Computed values

Lu4B6O15 (R3, #146); HSE06 hybrid DFT; computed least direct gap: 6.66 eV
Hf8C2O (C2/m, #12); r2SCAN meta-GGA; density: 12.81 g/cm³; energy above competing phases: 84 meV/atom; cohesive energy: 7.15 eV/atom; states at Fermi level: 0.37 per eV per atom
cubic perovskite BZO; DFT (PBEsol) (remark: without LO-TO splitting); highest zone-center phonon frequency: 502 cm-1; vs measured: highest zone-centre phonon = 520 cm⁻¹ (cubic perovskite, ceramic, IR spectroscopy)
DyMg2Rh3 (I4/mmm, #139); r2SCAN meta-GGA; resistivity at 300 K of a square wire 8 nm wide in r2SCAN: 21.1 μΩ cm
Li2H (R-3m, #166), compare: mixture; BEEF-vdW against the same mixture relaxed again; energy in BEEF-vdW above the mixture of its competing phases: 50 meV per atom
Cs2TlAs3P4 (Cc, #9), gap: HSE06, wavelength: 589, thickness: 500; r2SCAN+rVV10 with independent particles and HSE06's gap, at long wavelengths; long-wave refractive index by independent particles: 2.64; long-wave birefringence by independent particles: 0.197
RbAg2Au3 (P6/mmm, #191); r2SCAN meta-GGA; phonon-limited resistivity at 300 K along the best direction: 9.89 μΩ cm; ratio of the highest to the lowest resistivity by direction: 1.90; phonon-limited resistivity at 77 K by Ziman's formula in r2SCAN: 3.32 μΩ cm; rise of the phonon-limited resistivity with temperature at 300 K in r2SCAN: 0.339 % per K; Drude lifetime of the electrons at 300 K in r2SCAN: 12.3 fs; plasma energy in r2SCAN: 5.25 eV
YGaAs2 (Pmc21); r2SCAN meta-GGA; formation energy: -0.8 eV/atom
Cd2FeNbO6 (R3, #146); a switching path (energies and Berry phases in r2SCAN+U); ideal switching field: 1.9 MV/cm
V2RuSi (Ama2, #40), spin-orbit: if heavy; isotropic Eliashberg theory in r2SCAN; superconducting temperature by isotropic Eliashberg theory in r2SCAN, with any correction for spin-orbit coupling: 0.4 K
Cs6PdGe2S8 (P-1, #2); rev-vdW-DF2; net magnetic moment: 0.0 μB/atom
Fe4CoGa2 (R-3m); r2SCAN meta-GGA; share of the positive part of the expansion at 300 K that modes with a negative Grüneisen parameter cancel, by r2SCAN: 0.00 %; mean linear thermal expansion at 300 K in the full quasi-harmonic approximation by r2SCAN: 16.6 10⁻⁶/K; product of Young's modulus and the square of r2SCAN's mean linear expansion at 300 K: 38.5 J/(m³ K²)
CaNi2O4 (Pnma, #62); r2SCAN+U; largest atomic moment: 1.27 μB; magnetisation: 0.34 T; size of the spin polarisation at Fermi level: 100 %; lead of parallel spins over the best other order: 21 meV per magnetic atom
scandium monotelluride (ScTe) (P-6m2, #187); r2SCAN+rVV10; shear modulus: 46 GPa; Young's modulus: 113 GPa
Tl2Ta2Si3O12 (P213), temperature: 300; r2SCAN meta-GGA; lattice thermal conductivity in r2SCAN at 300 K in the best direction: 0.84 W/(m K); mean lattice thermal conductivity with one isotope of each element at 300 K by the Boltzmann equation in r2SCAN: 0.84 W/(m K); share of the heat-carrying phonons' scattering that is by four-phonon collisions at 300 K by the Boltzmann equation in r2SCAN: 16.2 %; free path beyond which half of the heat is carried at 300 K by the Boltzmann equation in r2SCAN: 1.4 nm; lattice thermal conductivity along a at 300 K by the Boltzmann equation in r2SCAN: 0.84 W/(m K); lattice thermal conductivity along b at 300 K by the Boltzmann equation in r2SCAN: 0.84 W/(m K)
Y2Ru3Ge (R-3m, #166); r2SCAN meta-GGA (remark: the magnetic order is undecided); largest atomic moment: 0.81 μB; magnetisation: 0.22 T; size of the spin polarisation at Fermi level: 3 %; lead of parallel spins over the best other order: 1 meV per magnetic atom
V3P2S (P6_3/mmc, #194); r2SCAN, from the Fermi surface; mean plasma frequency: 2.59 eV
MoCoGa (F-43m); r2SCAN+rVV10; computed least direct gap: 0.14 eV
WRuOs (Cmcm, #63); DFT-LDA; reflectance at 58.4 nm by TDDFT: 39.6 %; reflectance at 30.4 nm by TDDFT: 0.66 %; depth of absorption at 58.4 nm by TDDFT: 4.1 nm; depth of absorption at 30.4 nm by TDDFT: 16.1 nm
TiW2Re (Pmma, #51); r2SCAN meta-GGA; formation energy: -0.2 eV/atom
Tl2MnTeO6 (P-31c); r2SCAN meta-GGA; net magnetic moment: 0.0 μB/atom
ZrNb2 (P4/nmm); r2SCAN+D4; net magnetic moment: 0.0 μB/atom
Pt3In2Se2 (R-3m, #166); r2SCAN meta-GGA; formation energy: -0.4 eV/atom
Sn4S5 (I4/m, #87), (110) surface; r2SCAN meta-GGA; work function: 4.9 eV